{"compound": "ZrGe2SiO8", "space_group": "Imm2", "system": "at 4 GPa", "method": "LDA", "atomic volume [Å³ per atom]": 9.5}
{"compound": "Fe2PtNi", "space_group": "Pmmm", "method": "LDA", "density of electronic states g(E) within roughly 0.2 eV on either side of the Fermi level [states/eV per atom]": 0.697, "near-EF spin polarization [%]": -44.87, "max. atomic spin moment ms [μ_B]": 2.648}
{"compound": "HfNb2N3", "space_group": "P-3m1", "method": "MS2", "density of electronic states g(E) within roughly 0.2 eV on either side of the Fermi level [states/eV per atom]": 0.416}
{"compound": "In2Ga2N3As", "space_group": "P3m1", "method": "r2SCAN+D3(BJ)", "lattice parameter along the a axis [Å]": 3.220, "cell length c [Å]": 14.35, "theoretical density [g cm⁻³]": 6.265, "average nearest-neighbor distance [Å]": 2.076, "minimum first-shell coordination distance d_min of N [Å]": 1.941, "longest N–neighbour distance in the first coordination sphere [Å]": 2.168}
{"compound": "B1 PbTe", "method": "PBE", "atomic volume [Å³ per atom]": 35.4, "measured": "volume = 33.36 Å³/atom (120 K, diffraction)"}
{"compound": "hexagonal Ge2Bi2Te5", "system": "-0.5% (0001) biaxial strain", "method": "rev-vdW-DF2", "E(ε) − E(0) [meV/atom]": 0.385, "average in-plane stress (tensile positive) [GPa]": -0.366}
{"compound": "Nb3Al3C5", "space_group": "P6_3/mmc", "method": "PET-MAD-S 1.6 (machine-learned potential)", "stiffness matrix element C44 [GPa]": 160.5, "ν_VRH": 0.234, "polycrystalline longitudinal sound velocity [km/s]": 8.329, "transverse sound velocity vt of the polycrystalline aggregate [km/s]": 4.911, "θD from elastic constants [K]": 721.6}
{"compound": "ScNbO4", "space_group": "P-4m2", "method": "PBEsol", "enthalpy of formation [eV/atom]": -3.04}